We ran PBE+D3 on N_C in hexagonal diamond (C) (1 of 48 replaced) (remark: doubtful: it includes the strain energy of another functional's geometry) and found that its substitution energy is 4.64 eV.
When the (11-20) surface of CdZnTe2 [P3m1] (8.8 Å film) is calculated with r2SCAN meta-GGA, the γ_surf is 0.22 J m⁻².
When hexagonal molybdenum vanadium sulfide MoVS4 [P-6m2, #187] is calculated with DFT-LDA, the average DOS within approximately ±0.4 eV of the Fermi level is 0.399 states/eV per atom and the highest spin moment of any atom is 0.000 μ_B.
We ran DFT (PBE) on the (100) surface of FeAlF5 [Immm] (3.6 Å film) and found that its highest spin moment of any atom is 3.268 μ_B.
When SrCd [Pm-3m] is calculated with SevenNet-0 (machine-learned potential), the volume per atom is 34.0 Å^3/atom. Experiment gives SrCd (Pm-3m) a volume of 32.07 Å³/atom (diffraction).
When Se_I in a sheet of zinc iodide ZnI2 (1 of 24 replaced) is calculated with DFT-LDA, the IP is 6.01 eV.
When V_Ge⁰ (site 8 of 9) in monoclinic Ge3 Si1 [Cm, #8] (supercell of 36 atoms, under silicon-rich conditions) is calculated with MACE-MPA-0 (machine-learned potential), the formation energy is 1.88 eV.
When Cu2ZnSnS4 [I-4] is calculated with HSE06+D3(BJ), the calculated energy band gap is 1.32 eV.
When Sb_V in orthorhombic hafnium vanadium oxide HfVO4 [Pmn21, #31] (1 of 4 replaced) is calculated with DFT (PBE), the M_tot per cell is 4 μ_B and the highest spin moment of any atom is 1.014 μ_B.
We ran DFT (PBEsol) on V_O⁰ (site 2 of 6) in trigonal magnesium zinc oxide MgZn2O3 [P3m1, #156] (pure-element reservoirs, 36-atom supercell) and found that its formation energy is 4.40 eV.
We ran SCAN on LaRh2B2C [I4/mmm] and found that its average DOS within approximately ±0.4 eV of the Fermi level is 0.344 states/eV per atom.
When I_Se (site 1 of 3) in a sheet of Sb2 Se3 (with 8.33% iodine) is calculated with HSE06 hybrid DFT (remark: doubtful), the IP is 4.82 eV.
When a 2D form of Mo2 S1 Se2 Te1 is calculated with HSE06 hybrid DFT, the calculated energy band gap is 1.87 eV.
When the (001) face of monoclinic intermetallic Ni3Sn4 [C2/m, #12] (5.1 Å thin film) is calculated with DFT-LDA, the WF is 4.59 eV.
We ran DFT (PBE) on Ti3Cr2N5 [C2/m] and found that its volume per atom is 9.4 Å^3/atom.
When Al_Sn in rhombohedral magnesium zinc tin oxide Mg3ZnSn2O8 [R-3m, #166] (1 of 4 replaced) is calculated with DFT-LDA, the M_tot per cell is 0.998 μ_B and the highest spin moment of any atom is 0.087 μ_B.
We ran DFT (PBE) on the (111) face of cubic intermetallic CoCu2 [Fm-3m, #225] (12.8 Å thin film) (remark: doubtful: the cells may differ in a second way, such as a distortion that only some of them made, so their differences needn't come from the stated change) and found that its γ_surf is -1.16 J m⁻².
We ran DFT (PBE) on monoclinic hafnium tantalum palladium silicide HfTaPd2Si4 [Pm, #6] (-1% biaxial strain in the (100) plane, indexed on the ordered cell) and found that its a-axis length is 4.948 angstrom, its b lattice parameter is 3.578 angstrom and its unit-cell edge length c is 7.188 angstrom.
When a neutral Li-on-Ti antisite in Li2TiSiO5 [P4/nmm] (36-atom cell, from the pure elements) is calculated with rSCAN (remark: doubtful: it includes the strain energy of another functional's geometry), the formation energy is 11.09 eV.
We ran DFT (PBEsol) on the (10-10) face of trigonal scandium gallium nitride Sc2GaN3 [P-3m1, #164] (10.8 Å thin film) and found that its γ_surf is 2.85 J m⁻².
When the (010) face of orthorhombic potassium sodium chloride KNa2Cl3 [Immm, #71] (11.8 Å thin film) is calculated with PBE+D3, the electron affinity χ is 1.43 eV.
We ran MACE-MPA-0 (machine-learned potential) on cinnabar CdTe and found that its E_form is -0.39 eV per atom. When CdTe (F-43m) is measured, the formation enthalpy is -102 kJ/mol (293 K).
We ran DFT (PBE) on a neutral Se vacancy (site 3 of 5) in Cd6Se5Te [P1] (24-atom cell) and found that its calculated width of the largest electronic gap close to E_F is 0.816 eV and its calculated energy of the lowest unoccupied state relative to the highest occupied state is 0.816 eV.
We ran HSE06 hybrid DFT on SiGeO4 [P63] (remark: doubtful: it includes the strain energy of another functional's geometry) and found that its mixing energy relative to SiO2 and GeO2 in the P6322 structure is 8.213 meV per atom.